First-principles data

Formula & Symmetry & System & measured & Functional & Remark & Result \\
\hline
CaPd4Al & P4/mmm & (113) surface & - & r²SCAN & - & surface energy σ 1.31 J m⁻² \\
Cu$_2$SiO$_3$ & Pnma, #62 & - & - & r²SCAN & - & mean atomic volume 11.9 Å3/atom \\
W$_{18}$Ta$_4$AsP & P4mm, #99 & - & - & r²SCAN & - & ρ 17.86 g/cm3; signed distance to the hull of all other phases (positive above) 100 meV atom⁻¹; cohesive energy E$_c$ 7.64 eV per atom; density of states at the Fermi energy 0.31 per eV per atom \\
Li$_{3}$Pr$_{8}$CuTa$_{4}$O$_{24}$ & P$\bar{1}$ & - & - & r²SCAN & - & enthalpy of formation -3.25 eV per atom \\
ULi$_2$N$_2$ & P$\bar{3}$m1, #164 & - & - & r2SCAN+D4 & the magnetic order is undecided & largest atom-resolved magnetic moment 1.57 μB; magnetization 0.00 T; E(lowest non-FM order) − E(FM) -4 meV per magnetic atom \\
PtK$_3$O$_4$ & P4/mmm, #123 & - & - & r²SCAN & - & enthalpy of formation -1.18 eV per atom \\
Ni$_2$Zr$_2$Sc(10$\bar{1}$1) & R$\bar{3}$, #148 & spin-paired calculation & - & r²SCAN & - & work function Φ 3.80 eV \\
PtLa$_2$Si$_2$ & C2/m, #12 & - & - & r²SCAN & - & mean atomic volume 23.7 Å3/atom \\
Hf$_6$C$_5$(1 3 1) & C2/m, #12 & - & - & r²SCAN & - & work function Φ 3.54 eV \\
β-NaFeO2-type ZnGeN$_2$ & - & - & band gap 3.4 eV (beta-NaFeO2-type orthorhombic, powder, UV-vis diffuse reflectance), band gap 3.3 eV (approximate value) & HSE06 & - & computed minimum direct band gap 3.30 eV; computed E$_g$^SOC 3.30 eV \\
Al$_2$Cd$_2$O$_5$ & Cc, #9 & - & - & r²SCAN & - & ρ 5.95 g/cm3; cohesive energy E$_c$ 4.95 eV per atom \\
AlLiNaCsO$_3$ & Cc, #9 & - & - & PBE0 & - & enthalpy of formation -2.14 eV per atom \\
Sn$_2$Ti$_3$O$_8$ & R$\bar{3}$m, #166 & - & - & r²SCAN & - & K$_0$ 35 GPa \\
TiFe3Co2N & P4/mmm & - & - & r²SCAN & - & largest atom-resolved magnetic moment 3.10 μB; magnetization 1.82 T; magnitude of the spin polarization at the Fermi level 38 %; E(lowest non-FM order) − E(FM) 37 meV per magnetic atom \\
Hf$_2$Lu$_4$C$_5$ & C2/m, #12 & isolated O solute atom & - & r²SCAN & - & C-site substitutional solution enthalpy of O -6.45 eV; solution energy of O on the C site at saturation 0.15 eV; O_C defect relaxation volume ΔV$_{rel}$ -4.6 Å^3 \\
SnBa$_8$O$_6$(1 0 0) & Amm2, #38 & - & - & r²SCAN & on the Ba3SnO2 side of (100), C next to Ba, H to Ba and O & kinetic barrier to dissociation of surface-bound CH$_4$ with the r2SCAN meta-GGA 0.66 eV; r²SCAN barrier height E$_b$ for dissociative chemisorption of gaseous CH$_4$ 0.52 eV; CH$_4$ dissociation TS energy (r2SCAN) 0.52 eV \\